{"formula": "In3GaTe2S2", "sg": "P3m1", "case": "+1.5% biaxial strain in the (0001) plane, other dimensions held", "xc": "PBE+D3(BJ)", "hole mass (harmonic mean over directions) [m_e]": 0.221, "energy relative to the unstrained cell [meV/atom]": 3.186, "mean in-plane stress, positive in tension [GPa]": 1.176}
{"formula": "ordered Al₀.₆₂₅Ga₀.₃₇₅N", "sg": "No. 81", "case": "biaxially strained by -2.4% in the (100) plane", "xc": "GGA-PBE", "computed band gap [eV]": 3.11}
{"formula": "In₃NP₂", "sg": "No. 156", "xc": "PET-MAD-S 1.6 (machine-learned potential)", "elastic constant C44 [GPa]": 28.97, "Poisson's ratio (Hill average)": 0.312, "Vickers hardness (empirical estimate) [GPa]": 5.150, "longitudinal speed of sound in a polycrystal [km/s]": 4.871, "transverse speed of sound in a polycrystal [km/s]": 2.544, "elastic Debye temperature [K]": 302.0}
{"formula": "cubic scandium nitride", "case": "biaxially strained by -1% in the (001) plane", "xc": "GGA-PBEsol", "volume [Å³ per atom]": 11.0, "experimental value": "unstrained ScN (Fm-3m): volume 10.94 Å³/atom (diffraction)"}
{"formula": "In3Al2P5", "sg": "I-4m2", "case": "-2% biaxial strain in the (001) plane", "xc": "GGA-PBEsol", "electron effective mass [electron masses]": 0.16}
{"formula": "NiAl₃ (nickel trialuminide)", "sg": "No. 139", "xc": "SCAN", "density of states within about 0.2 eV of the Fermi level [states/eV per atom]": 0.485, "mean Fermi velocity [10⁵ m/s]": 6.870}
{"formula": "Ni₂InSb", "sg": "No. 187", "xc": "GGA-PBE", "formation energy [eV per atom]": -0.20}
{"formula": "klockmannite copper(II) selenide", "sg": "No. 194", "case": "at p = 3 GPa", "xc": "PET-OMAD-S (machine-learned potential)", "volume [Å³ per atom]": 18.7, "experimental value": "CuSe (P63/mmc) at ambient pressure: volume 19.31 Å³/atom (diffraction)"}
{"formula": "ordered Sn₀.₂₅Ge₀.₅₆₂₅Si₀.₁₈₇₅", "sg": "No. 8", "case": "biaxially strained by -2% in the (100) plane", "xc": "MACE-MPA-0 (machine-learned potential)", "volume [Å³ per atom]": 24.8}
{"formula": "ordered BeS₀.₈Se₀.₂", "sg": "No. 119", "xc": "DFT-LDA", "volume [Å³ per atom]": 14.2}
{"formula": "ordered H₂Mg₀.₅Cd₀.₅O₂", "case": "2D sheet, in-plane ε_xx = ε_yy = +4%", "xc": "GGA-PBEsol", "computed smallest direct gap [eV]": 2.676}
{"formula": "VZrSe4", "case": "sheet, +1.2% biaxial strain in its plane", "xc": "GGA-PBE", "magnetic moment [μB per atom]": 0.18}
{"formula": "Pt₅La", "sg": "No. 191", "xc": "LAK", "volume [Å³ per atom]": 19.5, "experimental value": "volume 18.42 Å³/atom (diffraction)"}
{"formula": "SrHfZn6Ge3", "sg": "P-6", "case": "+1.6% biaxial strain in the (0001) plane", "xc": "GGA-PBEsol", "lattice constant a [Å]": 7.592, "lattice constant c [Å]": 3.928, "density [g/cm³]": 7.421, "mean distance to the nearest neighbour [Å]": 2.627, "shortest distance from Zn to its first shell of neighbours [Å]": 2.533, "longest distance from Zn to its first shell of neighbours [Å]": 3.012}
{"formula": "rock-salt vanadium carbide", "xc": "DFT-LDA", "lattice constant a [Å]": 4.088, "density [g/cm³]": 6.119, "mean distance to the nearest neighbour [Å]": 2.044, "experimental value": "a = 4.182 Å (293 K), density 5.77 g/cm³ (face-centred cubic)"}
{"formula": "GeSiO4", "sg": "Cmmm", "case": "+2% uniaxial strain along [100], other dimensions held", "xc": "HSE06@PBE", "computed smallest direct gap [eV]": 4.831}
{"formula": "orthorhombic niobium oxyphosphate", "sg": "No. 62", "xc": "GGA-PBEsol", "lattice constant a [Å]": 11.34, "lattice constant b [Å]": 5.373, "lattice constant c [Å]": 6.726, "density [g/cm³]": 3.305, "mean distance to the nearest neighbour [Å]": 1.636, "shortest distance from P to its first shell of neighbours [Å]": 1.527, "experimental value": "a = 11.304, b = 5.316, c = 6.64 Å (diffraction, on the paper's own axes)"}
{"formula": "InGaAlN3", "sg": "Imm2", "xc": "revPBE", "hole mass (harmonic mean over directions) [m_e]": 0.559}
{"formula": "ordered ZnS₀.₅Se₀.₅", "sg": "No. 156", "xc": "GGA-PBEsol", "electron effective mass [electron masses]": 0.14}
{"formula": "Co₁₂W₂TaTi", "sg": "No. 38", "case": "biaxially strained by +1.5% in the (001) plane", "xc": "EAM (force field)", "volume [Å³ per atom]": 12.6}
{"formula": "ordered SnS₀.₂₅Se₀.₂₅Te₀.₅", "sg": "No. 10", "xc": "GGA-PBE", "density [g/cm³]": 5.921, "mean distance to the nearest neighbour [Å]": 3.035, "lattice constant a [Å]": 7.554, "lattice constant b [Å]": 4.374, "lattice constant c [Å]": 7.576, "β of the conventional cell [°]": 109.5}
{"formula": "K₂SeO", "sg": "No. 186", "xc": "GGA-PBEsol", "formation energy [eV per atom]": -1.08}
{"formula": "NbTa2Al6", "sg": "C222", "xc": "rSCAN", "density of states within about 0.2 eV of the Fermi level [states/eV per atom]": 0.644}
{"formula": "Ni4SeTe3", "sg": "P-6m2", "xc": "MACE-MPA-0 (machine-learned potential)", "formation energy [eV per atom]": -0.20}
{"formula": "WGeSi", "sg": "No. 8", "case": "+3% uniaxial deformation along [010]", "xc": "DFT-LDA", "longest distance from W to its first shell of neighbours [Å]": 2.712, "mean transverse strain [%]": -0.415}
{"formula": "Ge3Si", "sg": "P3m1", "xc": "Tersoff (force field)", "remark": "without LO-TO splitting", "highest zone-center phonon [cm⁻¹]": 429}
{"formula": "Na3Sb", "sg": "Fm-3m", "case": "on the lattice of Na3As", "xc": "HSEsol", "computed band gap [eV]": 1.46, "experimental value": "Na3Sb (hexagonal, P63/mmc): band gap 1.1 eV (n-type photocathode)"}
{"formula": "GaAl4Sb5", "sg": "R3m", "xc": "GGA-PBE", "hole mass (harmonic mean over directions) [m_e]": 0.115}
{"formula": "B2 NiGa", "sg": "Pm-3m", "case": "on the lattice of NiAl", "xc": "revPBE", "density of states within about 0.2 eV of the Fermi level [states/eV per atom]": 0.447, "mean Fermi velocity [10⁵ m/s]": 7.132, "largest spin moment on one atom [μB]": 0.000}
{"formula": "Cs2Ba2Cl3I3", "sg": "Pmmm", "case": "on the lattice of Cs2Pb2Cl3I3", "xc": "GGA-PBE", "computed smallest direct gap [eV]": 3.703}
{"formula": "ordered Ge₀.₅Sn₀.₅SSe", "case": "2D sheet", "xc": "GGA-PBEsol", "remark": "doubtful", "electron effective mass [electron masses]": 0.34}
{"formula": "SnSi2CGe2", "sg": "Imm2", "xc": "MACE-MPA-0 (machine-learned potential)", "volume [Å³ per atom]": 19.5}